Computed values

[HSE06] Sr3CdO4 (space group R-3m): calculated electronic band gap = 3.84 eV
[r²SCAN] NaEuPO4 (space group C2/m): calculated electronic band gap = 0.52 eV
[HSE06] CuAlSiSe4 (space group I-4): calculated electronic band gap = 3.02 eV
[HSE06] CuAuI4 (space group P2/c), spin-restricted: calculated electronic band gap = 0.58 eV
[r²SCAN+U] DyYFe2O6 (space group Pmc21) (remark: 4f levels left out): calculated electronic band gap = 2.69 eV
[HSE06] MgSnP2 (space group I-42d): calculated electronic band gap = 2.10 eV
[HSE06] Mg2SbN3 (space group Cm): calculated electronic band gap = 1.84 eV
[r²SCAN] LiMgPtAs (space group F-43m): calculated electronic band gap = 0.00 eV
[vdW-DF-cx] Ca2CdSnS4 (space group Pmmm): calculated electronic band gap = 0.00 eV
[HSE06] SrAuAs (space group P63/mmc): calculated electronic band gap = 0.00 eV
[HSE06] LaSb3F12 (space group Cm): calculated electronic band gap = 6.41 eV
[r²SCANh] LuTaO3(TeO3) (space group Pna21): calculated electronic band gap = 4.10 eV
[an optimally tuned hybrid with spin-orbit coupling] Cu2MoSe4 (space group I-42m): calculated electronic band gap = 1.63 eV
[r²SCAN+rVV10] antifluorite sodium selenide (space group Fm-3m): calculated electronic band gap = 2.63 eV
[r²SCAN] indium(I) bromide (space group P4mm): calculated electronic band gap = 1.51 eV [experiment: InBr (Cmcm): band gap 2.13 eV (single crystal, 2 K, wavelength-modulated absorption)]
[HSE06] thallium tetrathiophosphate (space group I-43m): calculated electronic band gap = 2.41 eV [experiment: Tl3PS4 (Pnma): band gap 2.0 eV (from S K emission and absorption edges, error 0.2 eV, X-ray emission and absorption)]
[PBE] PtGa (space group P213): calculated electronic band gap = 0.00 eV [experiment: band gap 0 eV (B20, a metal, no gap)]
[r²SCAN] MgRuSi (space group P4/nmm): calculated electronic band gap = 0.00 eV
[HSE06] defect chalcopyrite zinc gallium selenide (space group I-4): calculated electronic band gap = 2.58 eV [experiment: band gap 2.2 eV (defect chalcopyrite, 298 K, approximate)]
[an optimally tuned hybrid with spin-orbit coupling] CsLa2CuS4 (space group Cmcm): calculated electronic band gap = 2.57 eV
[r²SCAN] Lu4O5S (space group P-3m1): calculated electronic band gap = 3.61 eV
[r²SCAN+U] RbCr2OF5 (space group I41md): calculated electronic band gap = 2.66 eV
[r²SCAN] Li4NiSn (space group P6/mmm): calculated electronic band gap = 0.00 eV
[HSE06] RbLiSe (space group P4/nmm): calculated electronic band gap = 3.37 eV
[HSE06] BiIn2Te2 (space group R-3m): calculated electronic band gap = 0.00 eV
[r²SCAN] YHfN2F (space group Pna21): calculated electronic band gap = 2.79 eV
[r²SCAN] CeRu5Al4 (space group C2/m), no spin: calculated electronic band gap = 0.00 eV
[HSE06 with spin-orbit coupling] CsZn4As3 (space group P4/mmm): calculated electronic band gap = 0.48 eV
[r²SCAN] L12 trinickel silicide: calculated electronic band gap = 0.00 eV [experiment: band gap 0 eV (metallic, no gap)]
[HSE06] TlCuSe (space group Cmcm): calculated electronic band gap = 1.12 eV [experiment: TlCuSe (P4/nmm): band gap 0.56 eV (polycrystal, doped, Arrhenius fit of Hall carrier density)]
[r²SCANh] RbTlRe2O8 (space group I-4): calculated electronic band gap = 4.63 eV
[HSE06] KReO4 (space group I41/a): calculated electronic band gap = 5.62 eV